DFT results

* AlSc2N3 in I-4m2, No. 119: GGA-PBEsol static dielectric constant ε0 11.9
* NaCl-type NaI: GGA-PBEsol static dielectric constant ε0 7.3 [experiment: static permittivity 7.28 (NaCl type)]
* BHfN2Cl in I-4m2, No. 119: DFT-LDA static dielectric constant ε0 15.8
* BeK4P2 in R-3m, No. 166: GGA-PBE (remark: doubtful) static dielectric constant ε0 8.7
* ZnSiN2 in R-3m, No. 166: GGA-PBEsol static dielectric constant ε0 42.1
* zincblende AlSb, +3% biaxial strain in the (111) plane: GGA-PBEsol (remark: doubtful) static dielectric constant ε0 14.2 [experiment: unstrained AlSb (F-43m): static permittivity 11 (300 K)]
* BaFCl in P4/nmm, No. 129, -0.5% biaxial strain in the (100) plane: GGA-PBEsol static dielectric constant ε0 8.8
* Ga3PAs2 in I-4m2: GGA-PBE (remark: doubtful) static dielectric constant ε0 15.4
* Sn3Zr3N8 in Imm2, No. 44: GGA-PBE (remark: doubtful) static dielectric constant ε0 39.4
* YKS2 in R-3m, No. 166, -1.5% biaxial strain in the (0001) plane: GGA-PBE static dielectric constant ε0 12.0
* wurtzite ZnTe, +0.8% biaxial strain in the (0001) plane: GGA-PBE (remark: doubtful) static dielectric constant ε0 11.8 [experiment: unstrained ZnTe (zincblende): static permittivity 10.1 (unclamped)]
* α-quartz GeO2 in P3221, No. 154: DFT-LDA static dielectric constant ε0 6.5 [experiment: GeO2 (P42/mnm): static permittivity 14.5 (single crystal, in the basal plane, infrared reflectance)]
* BN in F-43m, -2.4% biaxial strain in the (001) plane: GGA-PBE static dielectric constant ε0 6.8 [experiment: unstrained BN (F-43m): static permittivity 7.1 (300 K, infrared reflectivity)]
* rocksalt CaS, +2.4% biaxial strain in the (111) plane: GGA-PBE static dielectric constant ε0 13.2 [experiment: unstrained CaS (Fm-3m): static permittivity 9.3]
* pyrite PtP2, +3% biaxial strain in the (001) plane: GGA-PBEsol static dielectric constant ε0 24.1
* Al2GaYN4 in Cm, No. 8, on the lattice of InGaAl2N4: GGA-PBEsol static dielectric constant ε0 10.6